* Al₃AsSb₂ (space group I4̄m2): PBE+D3 (remark: without LO-TO splitting) highest-frequency Γ mode without LO–TO splitting 352 cm^-1
* titanium sulfide TiS₂, atomically thin sheet: DFT (LDA) (remark: without LO-TO splitting) highest-frequency Γ mode without LO–TO splitting 390 cm^-1
* intermetallic NiPd₃ (space group Pm3̄m): PET-OMat-S (machine-learned potential) (remark: without LO-TO splitting) highest-frequency Γ mode without LO–TO splitting 222 cm^-1
* CuGaSTe (space group R3m), ε = +2% along [0001], all other strain components zero: DFT-PBEsol (remark: without LO-TO splitting) highest-frequency Γ mode without LO–TO splitting 359 cm^-1
* intermetallic AgCu₂Al (space group P6̄m2): DFT-PBEsol (remark: without LO-TO splitting) highest-frequency Γ mode without LO–TO splitting 333 cm^-1
* potassium palladium bromide K₂PdBr₄ (space group P4/mmm): DFT-PBEsol (remark: without LO-TO splitting) highest-frequency Γ mode without LO–TO splitting 258 cm^-1; vs lab value: highest zone-centre phonon = 254 cm⁻¹ (powder, far-infrared spectrum)
* Cl₆CsRbTlY (space group F4̄3m): PET-MAD-S 1.6 (machine-learned potential) (remark: without LO-TO splitting) highest-frequency Γ mode without LO–TO splitting 287 cm^-1
* trigonal Te (space group P3121), +3% uniaxial strain along [1-100], other dimensions held: PBE+D3 (remark: without LO-TO splitting) highest-frequency Γ mode without LO–TO splitting 137 cm^-1; vs lab value: unstrained Te (crystalline tellurium (helical chains), P3121): highest zone-centre phonon = 144 cm⁻¹ (Raman spectroscopy)
* ordered MoS₁.₇₅Se₀.₂₅ (space group P3m1): MACE-MPA-0+D3(BJ) (machine-learned potential) (remark: without LO-TO splitting) highest-frequency Γ mode without LO–TO splitting 485 cm^-1
* lanthanum yttrium oxide LaYO₃ (space group P3m1), P = 10 GPa: PW91 (remark: without LO-TO splitting) highest-frequency Γ mode without LO–TO splitting 520 cm^-1
* tantalum tungsten silicide TaWSi₂ (space group P4/mmm): MACE-MPA-0 (machine-learned potential) (remark: without LO-TO splitting) highest-frequency Γ mode without LO–TO splitting 302 cm^-1
* cesium bismuth oxide CsBiO₂ (space group C2/c): DFT-PBE (remark: without LO-TO splitting) highest-frequency Γ mode without LO–TO splitting 536 cm^-1
* lutetium bismuth iron oxide LuBi₂FeO₆ (space group R3): PET-OMat-S (machine-learned potential) (remark: without LO-TO splitting) highest-frequency Γ mode without LO–TO splitting 621 cm^-1
* rutile O₂Sn (space group P4₂/mnm), +3.6% equibiaxial strain in (001): rigid-ion Morse (force field) (remark: without LO-TO splitting) highest-frequency Γ mode without LO–TO splitting 779 cm^-1; vs lab value: unstrained O2Sn (rutile, P42/mnm): highest zone-centre phonon = 782 cm⁻¹ (single crystal, B2g)
* lanthanum aluminum oxide LaAlO₃ (space group I4/mcm), +1.5% uniaxial strain parallel to [001]: DFT-PBE (remark: without LO-TO splitting) highest-frequency Γ mode without LO–TO splitting 721 cm^-1
* tantalum selenide TaSe₂, atomically thin sheet, uniaxial Δa/a0 = -0.75%, with a the shortest lattice vector: DFT-PBEsol (remark: without LO-TO splitting) highest-frequency Γ mode without LO–TO splitting 261 cm^-1